1T-chromium disulfide / rev-vdW-DF2 / lattice parameter a: 3.307 Å / c: 5.309 Å / volumetric mass density: 3.833 g/cm3 / average nearest-neighbour interatomic distance: 2.339 Å / smallest separation between any chromium atom and another atom: 2.339 Å
CoPd2IrGe8 (No. 5) / r2SCAN / lattice parameter a: 5.880 Å / b: 11.39 Å / c: 5.819 Å / volumetric mass density: 8.903 g/cm3 / average nearest-neighbour interatomic distance: 2.515 Å / angle between the a and c axes of the conventional cell: 90.10 degrees
Y4Te3S4 (No. 12) / HSE06 / lattice parameter a: 6.723 Å / b: 13.83 Å / c: 6.713 Å / volumetric mass density: 4.735 g/cm3 / average nearest-neighbour interatomic distance: 2.742 Å / angle between the a and c axes of the conventional cell: 103.1 degrees
Zn6Hg2S6TeSe (No. 44), +0.8% (001) biaxial strain / HSE06 / lattice parameter a: 8.070 Å / b: 8.092 Å / c: 11.26 Å / volumetric mass density: 5.386 g/cm3 / average nearest-neighbour interatomic distance: 2.401 Å / shortest Te–neighbor distance in the first coordination shell: 2.597 Å
CoPt6In (P4/mmm), -0.5% biaxial strain in the (001) plane / PBEsol (remark: not the ground state) / lattice parameter a: 3.889 Å / c: 7.921 Å / volumetric mass density: 18.64 g/cm3 / average nearest-neighbour interatomic distance: 2.712 Å / shortest Pt–neighbor distance in the first coordination shell: 2.700 Å / longest Pt–neighbour distance in the first coordination sphere: 2.853 Å
SrAlGeH (No. 156) / r2SCAN / lattice parameter a: 4.239 Å / c: 4.991 Å / volumetric mass density: 4.025 g/cm3 / average nearest-neighbour interatomic distance: 2.117 Å / shortest H–neighbor distance in the first coordination shell: 1.728 Å / longest H–neighbour distance in the first coordination sphere: 1.728 Å [measured: a = 4.244 Å (powder diffraction)]
Mg2Hg3Zn2Te7 (No. 160) / r2SCAN / lattice parameter a: 4.529 Å / c: 78.01 Å / volumetric mass density: 6.020 g/cm3 / average nearest-neighbour interatomic distance: 2.751 Å / shortest Zn–neighbor distance in the first coordination shell: 2.660 Å / longest Zn–neighbour distance in the first coordination sphere: 2.729 Å
RuCo2Ni (No. 8), +3% (010) biaxial strain / PBEsol / lattice parameter a: 8.535 Å / b: 2.468 Å / c: 4.474 Å / volumetric mass density: 9.938 g/cm3 / average nearest-neighbour interatomic distance: 2.468 Å / shortest Co–neighbor distance in the first coordination shell: 2.468 Å
MnAl4 (No. 87) / PBEsol / lattice parameter a: 6.227 Å / c: 3.646 Å / volumetric mass density: 3.826 g/cm3 / average nearest-neighbour interatomic distance: 2.633 Å [measured: MnAl4 (phase not stated): density = 3.624 g/cm³ (X-ray)]
η-AuSn4 (No. 68), uniaxially strained by +2% along [010] / r2SCAN / lattice parameter a: 6.451 Å / b: 12.28 Å / c: 6.499 Å / volumetric mass density: 8.670 g/cm3 / average nearest-neighbour interatomic distance: 2.892 Å / shortest Sn–neighbor distance in the first coordination shell: 2.892 Å [measured: AuSn4 (Ccce): a = 6.516 Å (298 K, Bond X-ray diffractometry, on the paper's own axes); unstrained AuSn4 (η, PtSn4 type, Aea2): density = 9.2 g/cm³]
Cr3WTi2C6 (C2/m), -3% uniaxial strain along [010] / r2SCAN / lattice parameter a: 5.306 Å / b: 8.846 Å / c: 5.144 Å / volumetric mass density: 7.427 g/cm3 / average nearest-neighbour interatomic distance: 2.090 Å / shortest Cr–neighbor distance in the first coordination shell: 2.075 Å
ZrMoCN (No. 160) / r2SCAN / lattice parameter a: 3.183 Å / c: 15.51 Å / volumetric mass density: 7.806 g/cm3 / average nearest-neighbour interatomic distance: 2.213 Å
TiMo2Si3Ge3 (No. 5), uniaxially strained by -1.2% along [010] / r2SCAN / lattice parameter a: 4.795 Å / b: 8.138 Å / c: 6.576 Å / volumetric mass density: 7.013 g/cm3 / average nearest-neighbour interatomic distance: 2.566 Å / shortest Si–neighbor distance in the first coordination shell: 2.556 Å
TaRuCoGa (No. 216), -2% (111) biaxial strain / PBEsol / lattice parameter a: 5.983 Å / volumetric mass density: 12.75 g/cm3 / average nearest-neighbour interatomic distance: 2.564 Å / shortest Co–neighbor distance in the first coordination shell: 2.556 Å / longest Co–neighbour distance in the first coordination sphere: 2.693 Å / strain component in the direction normal to (111): 1.862 %
Al2SnSe (No. 122), 4 GPa / HSE06 / lattice parameter a: 5.834 Å / c: 11.81 Å / volumetric mass density: 4.157 g/cm3 / average nearest-neighbour interatomic distance: 2.517 Å / mean bond length between the Sn site and its 4 nearest neighbours: 2.577 Å
CuMnO2 (P-1), -1% uniaxial strain along [100] / r2SCAN / lattice parameter a: 2.849 Å / b: 3.133 Å / c: 5.901 Å / volumetric mass density: 5.472 g/cm3 / average nearest-neighbour interatomic distance: 1.854 Å / shortest Cu–neighbor distance in the first coordination shell: 1.833 Å [measured: CuMnO2 (P-1): a = 2.88 Å (2 K, neutron powder diffraction, on the paper's own axes); unstrained CuMnO2 (crednerite, C2/m): density = 5.46 g/cm³ (calculated from X-ray cell)]
Yb2AgAuIn4 (No. 38), uniaxially strained by -3% along [010] / r2SCAN / lattice parameter a: 7.656 Å / b: 4.463 Å / c: 10.88 Å / volumetric mass density: 9.922 g/cm3 / average nearest-neighbour interatomic distance: 2.904 Å / shortest Ag–neighbor distance in the first coordination shell: 2.828 Å
C8H5ClN4 (No. 2), 3 GPa / r²SCAN+D3(BJ) / lattice parameter a: 3.436 Å / b: 9.441 Å / c: 10.88 Å / volumetric mass density: 1.909 g/cm3 / average nearest-neighbour interatomic distance: 1.215 Å
orthorhombic BaSi2 (Pnma) / r2SCAN / lattice parameter a: 9.042 Å / b: 6.749 Å / c: 11.60 Å / volumetric mass density: 3.633 g/cm3 / average nearest-neighbour interatomic distance: 2.731 Å / shortest Si–neighbor distance in the first coordination shell: 2.384 Å [measured: a = 8.92, b = 6.75, c = 11.57 Å (diffraction, on the paper's own axes), density = 3.54 g/cm³ (orthorhombic BaSi2 type)]
ScPt5In2 (No. 139) / r2SCAN / lattice parameter a: 4.138 Å / c: 15.63 Å / volumetric mass density: 15.51 g/cm3 / average nearest-neighbour interatomic distance: 2.813 Å / shortest In–neighbor distance in the first coordination shell: 2.802 Å / longest In–neighbour distance in the first coordination sphere: 2.929 Å
PtPd3Ni4 (I4/mmm), +1.5% biaxial strain in the (001) plane / PBEsol / lattice parameter a: 3.828 Å / c: 13.94 Å / volumetric mass density: 12.18 g/cm3 / average nearest-neighbour interatomic distance: 2.587 Å / shortest Pd–neighbor distance in the first coordination shell: 2.586 Å / longest Pd–neighbour distance in the first coordination sphere: 2.706 Å
MoAs2 (Cmc21), at 3 GPa / r2SCAN / lattice parameter a: 3.253 Å / b: 11.71 Å / c: 5.286 Å / volumetric mass density: 8.110 g/cm3 / average nearest-neighbour interatomic distance: 2.452 Å / shortest As–neighbor distance in the first coordination shell: 2.391 Å
Ta2Cr2AlC3 (P63/mmc), +1% biaxial strain in the (0001) plane / PBEsol / lattice parameter a: 3.055 Å / c: 22.54 Å / volumetric mass density: 9.645 g/cm3 / average nearest-neighbour interatomic distance: 2.157 Å / shortest C–neighbor distance in the first coordination shell: 1.977 Å / longest C–neighbour distance in the first coordination sphere: 2.219 Å
hcp Kr (P63/mmc), at 1.5 GPa / HSE06+D3 / lattice parameter a: 3.840 Å / c: 6.290 Å / volumetric mass density: 3.465 g/cm3 / average nearest-neighbour interatomic distance: 3.840 Å / mean bond length between the Kr site and its 12 nearest neighbours: 3.844 Å [measured: Kr (solid, Fm-3m) at ambient pressure: density = 3.09 g/cm³ (solid, cryogenic)]
gupeiite (triiron silicide) / r2SCAN / lattice parameter a: 5.626 Å / volumetric mass density: 7.295 g/cm3 / average nearest-neighbour interatomic distance: 2.436 Å [measured: a = 5.64 Å, density = 7.191 g/cm³ (single crystal, 293 K)]
In2BiS4 (No. 74), uniaxially strained by +3% along [010] / r2SCAN / lattice parameter a: 7.853 Å / b: 8.347 Å / c: 11.12 Å / volumetric mass density: 5.164 g/cm3 / average nearest-neighbour interatomic distance: 2.649 Å / shortest S–neighbor distance in the first coordination shell: 2.589 Å
Cu2ZnSnSSe3 (No. 1) / r2SCAN / lattice parameter a: 5.624 Å / b: 5.629 Å / c: 6.876 Å / volumetric mass density: 5.414 g/cm3 / average nearest-neighbour interatomic distance: 2.364 Å / shortest Zn–neighbor distance in the first coordination shell: 2.349 Å
FeCoPd4Ni5 (No. 8), +1.5% (001) biaxial strain / PBEsol / lattice parameter a: 13.30 Å / b: 3.702 Å / c: 5.699 Å / volumetric mass density: 10.23 g/cm3 / average nearest-neighbour interatomic distance: 2.476 Å / shortest Co–neighbor distance in the first coordination shell: 2.445 Å
sodium hydrogen selenide (NaHSe) (No. 11) / PBEsol / lattice parameter a: 3.948 Å / b: 4.754 Å / c: 6.089 Å / volumetric mass density: 3.033 g/cm3 / average nearest-neighbour interatomic distance: 1.879 Å / angle between the a and c axes of the conventional cell: 99.42 degrees
ordered Sn0.5625Si0.4375 (No. 156), +1.5% (0001) biaxial strain / r2SCAN / lattice parameter a: 4.340 Å / c: 28.20 Å / volumetric mass density: 4.567 g/cm3 / average nearest-neighbour interatomic distance: 2.597 Å / shortest Si–neighbor distance in the first coordination shell: 2.349 Å / longest Si–neighbour distance in the first coordination sphere: 2.643 Å
TiVIr6 (No. 187), 10 GPa / r2SCAN / lattice parameter a: 5.393 Å / c: 4.334 Å / volumetric mass density: 19.04 g/cm3 / average nearest-neighbour interatomic distance: 2.666 Å / shortest V–neighbor distance in the first coordination shell: 2.663 Å / longest V–neighbour distance in the first coordination sphere: 2.697 Å
Ga2TeSe (P-3m1), at 2 GPa / HSE06+D3 / lattice parameter a: 3.871 Å / c: 32.02 Å / volumetric mass density: 5.530 g/cm3 / average nearest-neighbour interatomic distance: 2.483 Å / shortest Se–neighbor distance in the first coordination shell: 2.484 Å / longest Se–neighbour distance in the first coordination sphere: 2.485 Å